Computed values

The (11-20) face of NiSi2Sr (No. 160) (slab thickness = 7.8 Å) was studied in PET-OMat-S (machine-learned potential), where its specific surface energy equals 0.8 J/m².
PtSe (No. 84) was studied in B3PW91, where its calculated max. energy gap near E_F equals 1.234 eV and its calculated HOMO-LUMO gap equals 1.234 eV.
Within HSE06, the (10-10) surface of ScAgSe2 (P-3m1) (10.0 Å film) is found to have a mean nearest-neighbor separation of 2.697 Å, a vertical distance between the film's topmost and bottommost nuclei of 8.892 Å and a shortest interatomic distance d_min of 2.614 Å.
Within HSE06, the (010) surface of PdNiSn (P21/m) (9.4 Å film) is found to have a WF of 4.5 eV.
Cs4KNaAs2 (P-6m2) was studied in r2SCAN, where its mean atomic volume equals 42 Å^3/atom.
Within TASK, a (001) film of Ba4PbAt4 (about 11 Å thick (on the ordered crystal's own axes)) is found to have a conduction band minimum below the vacuum level of 1.5 eV.
Au4Ni (No. 87) was studied in MACE-MPA-0 (machine-learned potential), where its bulk modulus B_0 equals 142 GPa.
A (001) film of Ti2Co (about 10 Å thick ({100} on the underlying cubic axes), with Zr for the outermost Ti) was studied in PBEsol, where its near-Fermi-level density of states (DOS, window half-width ≈ 0.2 eV) equals 1.114 states/eV per atom, its near-E_F spin polarization equals -12.73 % and its largest atomic spin magnetic moment equals 0.852 μB.
Zr substituting for Ti in Ba2TiO4 (P21/c) (1 in 4) was studied in RS-DDH, where its calculated max. energy gap near E_F equals 6.388 eV and its calculated HOMO-LUMO gap equals 6.388 eV.
Within PBEsol+SOC, the (010) surface of HfTiNiSi3 (Amm2) (3.7 Å film) is found to have a WF of 4.3 eV.
Co substituting for Ir in NbIr3 (Pm-3m) (4.17% Co) was studied in HSE06, where its near-Fermi-level density of states (DOS, window half-width ≈ 0.4 eV) equals 0.258 states/eV per atom.
Within MS-B86bl, the (10-10) face of Al2B6Mg (No. 191) (slab thickness = 18.2 Å) is found to have a near-Fermi-level density of states (DOS, window half-width ≈ 0.2 eV) of 0.135 states/eV per atom.
Within HSE12s, wolframite-type scandium niobate is found to have a calculated band gap of 5.5 eV. In experiments on it, the band gap is 4.8 eV (monoclinic wolframite-type, powder, UV-vis diffuse reflectance).
Within HSE03+SOC, the (010) surface of IrRhGe4 (I41/amd) (8.3 Å film) is found to have a near-Fermi-level density of states (DOS, window half-width ≈ 0.2 eV) of 0.401 states/eV per atom.
Within HSE06, a neutral Ni vacancy (4-fold site) in AgNi5Te8 (I-4m2) (28-atom cell) is found to have a near-Fermi-level density of states (DOS, window half-width ≈ 0.4 eV) of 0.482 states/eV per atom.
Within r2SCAN, a neutral O interstitial defect (O_i) in N6NbTi4Zr (No. 156) (48-site supercell) is found to have a near-Fermi-level density of states (DOS, window half-width ≈ 0.4 eV) of 0.368 states/eV per atom.
Within LDA, Al5Co (No. 164) is found to have a near-Fermi-level density of states (DOS, window half-width ≈ 0.2 eV) of 0.444 states/eV per atom, a near-E_F spin polarization of -18.43 % and a largest atomic spin magnetic moment of 0.635 μB.
Within HSE06, AlAsIn4P3Sb (No. 8) is found to have a density of 4.823 g cm⁻³, a mean nearest-neighbor separation of 2.532 Å, a length of lattice vector a of 22.00 Å, a lattice parameter b of 4.214 Å, a unit-cell edge length c of 5.982 Å and a β (conventional cell) of 105.6 °.
Al5AsPSb3 (No. 44) was studied in PBEsol (remark: without LO-TO splitting), where its highest Γ-point phonon frequency equals 385 cm⁻¹.
The (100) face of Fe2MnPt (No. 139) (slab thickness = 5.4 Å) was studied in MACE-MPA-0 (machine-learned potential) (remark: not the ground state), where its specific surface energy equals 2.1 J/m².
Cs3Bi3S3TeSe2 (Cm) was studied in PBEsol, where its bulk modulus B_0 equals 35 GPa.
Within MACE-MPA-0 (machine-learned potential), AgBiOSe (No. 129) is found to have a formation energy per atom of -0.7 eV atom⁻¹.
Within PBEsol, a neutral Ba monovacancy (V_Ba) (12-fold site) in Ba2O7Ta2 (No. 63) (44 atoms per supercell, pure elements as reference) (remark: doubtful) is found to have an E_f of 9.3 eV.
Ag2CuAl (P4mm) was studied in HSE06, where its calculated band gap equals 0.0 eV.
Within BEEF-vdW, the (010) face of ClGdO3Se (No. 62) (slab thickness = 10.5 Å) is found to have a largest atomic spin magnetic moment of 6.757 μB.
Within PBEsol, Al3NiSc3Si2 (No. 189) is found to have an elastic stiffness c33 of 204.9 GPa, an elastic stiffness c44 of 109.9 GPa, a Poisson's ratio (Hill) of 0.203, an aggregate compressional wave velocity V_P of 7.740 km s⁻¹, a transverse sound velocity v_t of the polycrystalline aggregate of 4.725 km s⁻¹ and a Debye temperature derived from elastic moduli of 614.6 K.
Within PBEsol, the (10-10) face of Co3FePd2 (No. 164) (slab thickness = 9.1 Å) is found to have a specific surface energy of 2.1 J/m².
Ga5In3P2Sb6 (No. 25) was studied in HSE12+SOC, where its calculated max. energy gap near E_F equals 0.405 eV and its calculated HOMO-LUMO gap equals 0.405 eV.
A neutral Hf-on-Al antisite (Hf_Al) in Al3Hf3PdRh2 (No. 157) (27 atoms per supercell, pure elements as reference) was studied in r2SCAN, where its E_f equals 1.5 eV.
Br2Cl6MoW (No. 44) was studied in r2SCAN+rVV10, where its avg. distance from Mo to its 7 NNs equals 2.472 Å.
A Ta-for-Al substitution (Ta_Al) (site 2 of 2) in D022 vanadium trialuminide (No. 139) (1/27 substitution) was studied in PBEsol, where its near-Fermi-level density of states (DOS, window half-width ≈ 0.4 eV) equals 0.435 states/eV per atom.
Within r2SCAN, the (100) surface of K2HgGeSe4 (I-42m) (4.0 Å film) is found to have a conduction band minimum below the vacuum level of 3.2 eV.